## C3 Hf2 Ti1 (P-3m1)
PET-OMAD-S (machine-learned potential) results
cell volume per atom: 11.5 Å³/atom

## beta-SrCN2 (R-3m), -0.8% biaxial strain in the (0001) plane
DFT (PBEsol) results
hole conductivity effective mass (directional harmonic mean): 0.852 mₑ
strain energy: 0.712 meV/atom
⟨σ∥⟩ (tension positive): -0.731 GPa

## Ti2CuAl (P4/mmm)
MACE-MPA-0 (machine-learned potential) results
cell volume per atom: 15.1 Å³/atom

## rhombohedral Al4C3
DFT-LDA results
cell volume per atom: 11.3 Å³/atom
observed: volume 11.42 Å³/atom (diffraction)

## Ge1 Ta1 V1 (P3m1)
PET-MAD-S 1.6 (machine-learned potential) results
bulk elastic modulus: 166 GPa

## cubic BN
r2SCAN meta-GGA results
electron effective mass m*: 0.38 mₑ

## rock-salt ScS, under 2 GPa pressure
DFT (PBEsol) results
a-axis lattice constant: 5.117 Å
mass per unit volume: 3.819 g/cm3
mean NN distance: 2.558 Å
minimum first-shell distance around S: 2.558 Å
longest S–neighbour distance in the first coordination sphere: 2.558 Å
volumetric strain: -1.722 %
observed: ScS (Fm-3m) at ambient pressure: a = 5.172 Å (300 K, powder X-ray diffraction), density 3.59 g/cm³ (pycnometry)

## RuAgPt2 (P3m1)
SevenNet-0 (machine-learned potential) results
remark: without LO-TO splitting
highest optical phonon frequency at Γ: 204 cm⁻¹